Calculated properties

Task: estimate the PET-OMAD-S (machine-learned potential) result for tetragonal ScAg₄ (I4/m).
Answer: bulk modulus 109 GPa

Task: estimate the DFT (LDA) result for BN (F-43m).
Answer: bulk modulus 403 GPa
In the lab, it shows a bulk modulus of 369 GPa (cubic).

Task: estimate the DFT-PBEsol result for tetragonal ordered W₀.₅Mo₀.₅Si₂ (P4/mmm).
Answer: bulk modulus 226 GPa

Q: What does DFT-PBE give for cubic ordered Mg₂Sn₀.₇₅Si₀.₂₅ (Pm3̄m)?
A: The bulk modulus is 44 GPa.

Task: estimate the DFT-PBEsol result for B2 YIr.
Answer: bulk modulus 145 GPa

Task: estimate the DFT-PBEsol result for tetragonal Co₂ZrSi₂ (I4/mmm) (external pressure of 5 GPa).
Answer: bulk modulus 222 GPa

Q: What does DFT-PBE give for bcc vanadium?
A: The bulk modulus is 181 GPa.
Experimentally, it has a bulk modulus of 157 GPa (adiabatic).

Task: estimate the DFT-PBEsol result for zinc-blende GaP (F-43m).
Answer: bulk modulus 85 GPa
As measured, it has a bulk modulus of 88.7 GPa.

Q: What does PET-OMAD-S (machine-learned potential) give for NaCl-type sodium bromide (external pressure of 6 GPa)?
A: The bulk modulus is 51 GPa.
Measurements on NaBr (Fm-3m) at ambient pressure find a bulk modulus of 19.6 GPa (adiabatic).

Task: estimate the PET-OMAD-S (machine-learned potential) result for trigonal TaSiC₂ (P3m1).
Answer: bulk modulus 200 GPa

Q: What does DFT-PBEsol give for face-centered cubic palladium?
A: The bulk modulus is 208 GPa.
When Pd (Fm-3m) is measured, the bulk modulus is 180 GPa (fcc).

Q: What does SevenNet-l3i5 (machine-learned potential) give for Ti2RuCu (P4/mmm)?
A: The bulk modulus is 169 GPa.

Q: What does DFT-PBEsol give for hexagonal MgCu₂ (P6/mmm) (in the unit cell of LaCu₂)?
A: The bulk modulus is 14 GPa.
As measured, unstrained MgCu2 (Fd-3m) has a bulk modulus of 87.99 GPa (298 K, adiabatic).

Q: What does DFT-PBEsol give for zinc-blende cadmium sulphide (F4̄3m) ((111) biaxial strain, ε = -2.25%)?
A: The bulk modulus is 68 GPa.
Experiment gives unstrained CdS (P63mc) a bulk modulus of 59 GPa.

Q: What does DFT-PBEsol give for CdZnS2 (P3m1)?
A: The bulk modulus is 67 GPa.

Q: What does PET-OMat-S (machine-learned potential) give for hexagonal HfWN₂ (P6̄m2)?
A: The bulk modulus is 307 GPa.